Computed values

When Pd2BiTe (P-6m2) is calculated with OFR2, the atomic volume is 21.7 Å3/atom.

When tetragonal Ag2Li2TiS4 (I-42m) is calculated with r2SCAN-L, the atomic volume is 21.1 Å3/atom.

We ran MACE-MPA-0 (machine-learned potential) on tetragonal CoB (I4_1/amd) and found that its atomic volume is 7.9 Å3/atom. Experimentally, CoB (Pnma) has a volume of 7.86 Å³/atom (diffraction).

We ran PET-OMAD-S (machine-learned potential) on orthorhombic NbVReMoB4 (Amm2) (+0.5% biaxial strain in the (100) plane) and found that its atomic volume is 10.1 Å3/atom.